Q: What does DFT (r2SCAN) give for RbSb2O4(PO4) [C2/c]?
A: The mean atomic volume is 14.0 Å^3/atom.

Task: estimate the r²SCAN+rVV10 result for C11H15N5O3 [P-1].
Answer: mean atomic volume 8.8 Å^3/atom

Q: What does DFT (r2SCAN) give for Nb4Ru5In [P4/mmm]?
A: The mean atomic volume is 16.0 Å^3/atom.

Task: estimate the r²SCAN+rVV10 result for C5H6Br2N2 [Cmce].
Answer: mean atomic volume 12.5 Å^3/atom
In the lab, it shows a volume of 13.01 Å³/atom (293 K, diffraction).